r2SCAN+rVV10 run on Bi3In3Se8 [R-3m] finished: volume = 29.9 Å³/atom
r2SCAN+rVV10 run on Th2TeSe3 [Pmn21] finished: volume = 26.7 Å³/atom
r2SCAN+U run on Lu3TiO6 [R-3] finished: volume = 13.1 Å³/atom
DFT (r2SCAN) run on PdHfTi2S6 [R-3] finished: volume = 19.0 Å³/atom
r2SCAN+rVV10 run on CsNi6Ir3In8Sb2 [R-3m, rhombohedral] finished: volume = 20.3 Å³/atom
r2SCAN+rVV10 run on Sr2B2N3I [P2_1, monoclinic] finished: volume = 21.0 Å³/atom
DFT (r2SCAN) run on Pd2CuAg [R-3m] finished: volume = 14.7 Å³/atom
r2SCAN+U run on SrLa2O4 [R-3m] finished: volume = 16.9 Å³/atom
r2SCAN+rVV10 run on TlGeAsO6 [P312, trigonal] finished: volume = 11.0 Å³/atom
DFT (r2SCAN) run on CsNb2O4 [Pmmn, orthorhombic] finished: volume = 16.1 Å³/atom
DFT (r2SCAN) run on Ti8C7 [P4_332, cubic] finished: volume = 10.9 Å³/atom
vdW-DF-cx run on BaSrIr [P21/m] finished: volume = 38.7 Å³/atom
hybrid DFT (HSE06) run on CaLa5Si12ON21 [P1, triclinic] finished: volume = 12.4 Å³/atom
r2SCANh run on Fe2VAl [P4/mmm, tetragonal] finished: volume = 12.8 Å³/atom
r2SCAN+rVV10 run on Ca5Cu2Ga2As4S2 [P6_3mc, hexagonal] finished: volume = 21.6 Å³/atom
r2SCAN+D4 run on Nb9C3P5SBr [P3m1] finished: volume = 15.2 Å³/atom
DFT (r2SCAN) run on LiNdRuSi [P4/nmm, tetragonal] finished: volume = 23.2 Å³/atom
DFT (r2SCAN) run on TlAlS2 [C2/c, monoclinic] finished: volume = 25.1 Å³/atom
r2SCAN+U run on Ba6Mo5O20(AsO4) [P-1, triclinic] finished: volume = 16.7 Å³/atom
r2SCAN+rVV10 run on WMoS4 [P-6m2, hexagonal] finished: volume = 18.1 Å³/atom
DFT (r2SCAN) run on Mg3In2O6 [C2/m, monoclinic] finished: volume = 11.3 Å³/atom
r2SCAN+U run on MnTe2 [P-3m1] finished: volume = 28.0 Å³/atom; vs measured: MnTe2 (Pa-3): volume 27.89 Å³/atom (diffraction)
DFT (r2SCAN) run on KLaBiScO6 [Pc, monoclinic] finished: volume = 13.9 Å³/atom
DFT (r2SCAN) run on Ta4S [P4/nmm, tetragonal] finished: volume = 17.8 Å³/atom
r2SCANh run on Rb2PtGeTe4 [I4/mcm, tetragonal] finished: volume = 35.0 Å³/atom
r2SCAN+rVV10 run on SrThSb [P4/nmm, tetragonal] finished: volume = 34.2 Å³/atom
hybrid DFT (HSE06) run on Sc2ZrIrPt2Sb3 [Imm2, orthorhombic] finished: volume = 21.1 Å³/atom
DFT (r2SCAN) run on GdBiO3 [R-3, rhombohedral] finished: volume = 15.9 Å³/atom
DFT (r2SCAN) run on CoIr2 [Immm, orthorhombic] finished: volume = 13.2 Å³/atom
DFT (r2SCAN) run on Y3Ni [Cmcm, orthorhombic] finished: volume = 26.9 Å³/atom
DFT (r2SCAN) run on Ca3N26 [P-1, triclinic] finished: volume = 18.3 Å³/atom
DFT (r2SCAN) run on HgIn2Ge2Si3As4 [Cc, monoclinic] finished: volume = 24.4 Å³/atom